DFT results

r²SCAN predicts that Ni5Sb (C2/m, no. 12) has a calculated band gap of 0.00 eV.
r²SCAN predicts that Fe2Mo4C (Fd-3m, no. 227) has a calculated band gap of 0.00 eV.
PBE predicts that SmS (Fm-3m, no. 225) (remark: 4f levels left out) has a calculated band gap of 0.00 eV. In the lab, SmS (Fm-3m) shows a band gap of 0.23 eV.
r²SCAN+rVV10 predicts that AcYCl6 (P-3, no. 147) has a calculated band gap of 4.86 eV.
HSE06 predicts that PbSc2Se4 (Cmcm) has a calculated band gap of 1.42 eV.
G0W0 with spin-orbit coupling predicts that BiLaOSe2 (P4/nmm, no. 129) has a calculated band gap of 0.63 eV.
HSE06 predicts that Tl2O (R-3m, no. 166) has a calculated band gap of 1.13 eV.
HSE06 predicts that TiKCs2F6 (I4/mmm, no. 139) has a calculated band gap of 3.30 eV.